## Rh4Pd2Pt [R3m]
r2SCAN results
volume: 14.3 Å³/atom

## Cu3BS3 [Pnma]
r2SCAN+rVV10 results
volume: 15.5 Å³/atom

## Sc2Zr7N10 [Cmcm]
r2SCAN results
volume: 12.0 Å³/atom

## Cs8(SH)4(SeH)3F [Pm]
r2SCAN+rVV10 results
volume: 27.1 Å³/atom

## Ga20Sn4TeO40 [C2/m]
r2SCANh results
volume: 11.6 Å³/atom

## M-dysprosium tantalate
r2SCAN results
volume: 12.2 Å³/atom
experiment: DyTaO4 (P2/c): volume 12.36 Å³/atom (diffraction)

## TaMnSi [Pnma]
r2SCAN results
volume: 13.9 Å³/atom

## Be2Si2C3 [P4_2/nmc]
r2SCAN+rVV10 results
volume: 8.8 Å³/atom

## LaBiTiO6 [P312]
r2SCAN+rVV10 results
volume: 14.2 Å³/atom

## BaMg2Cl6 [P-31m]
r2SCAN results
volume: 27.4 Å³/atom

## RbPt2IrSe6 [P-31m]
r2SCAN+rVV10 results
volume: 28.6 Å³/atom

## Li3BiZn2O6 [C2/m]
r2SCAN results
volume: 10.1 Å³/atom

## TaTeSe [P-3m1]
PBEsol results
volume: 24.0 Å³/atom

## Ta3Pt3WSe6S8 [P-3]
r2SCAN results
volume: 22.4 Å³/atom

## Ca2(CN2)F2 [P-3m1]
r2SCAN+rVV10 results
volume: 13.9 Å³/atom

## NiO2 [Pnnm]
r2SCAN+rVV10 results
volume: 8.4 Å³/atom